Simulation summary

At the MACE-MPA-0 (machine-learned potential) level, Cd5PbS5Te (P3m1, no. 156) shows a volume of 29 Å³/atom.
At the PET-OMat-S (machine-learned potential) level, AuAgS4 (P2/c, no. 13) ((001) in-plane biaxial strain of +1%) shows a volume of 22 Å³/atom.
Measurements on unstrained Ti (P63/mmc) find a volume of 17.66 Å³/atom (diffraction). According to PET-OMat-S (machine-learned potential), α-Ti ((11-20) in-plane biaxial strain of +1%) has a volume of 18 Å³/atom.
According to HSE06, Cu2TiSe2Te (Imm2, no. 44) ((001) in-plane biaxial strain of +1.5%) has a volume of 24 Å³/atom.